With HISS, we obtain for O substituting for F in cubic rubidium hexafluorotitanate (1 in 24) a theoretical widest gap near the Fermi level of 4.393 eV, a theoretical gap between filled and empty levels of 0.000 eV, a net spin moment of the cell of 1 μB and a largest spin moment on one atom of 0.911 μB.

Calculations on Ta substituting for Ag in delafossite AgAlO2 in R-3m (1 in 7) with HISS (remark: doubtful) yield a theoretical widest gap near the Fermi level of 1.306 eV. Experiment gives undoped AgAlO2 (3-layer polytype, R-3m) a band gap of 3.2 eV (powder, diffuse reflectance).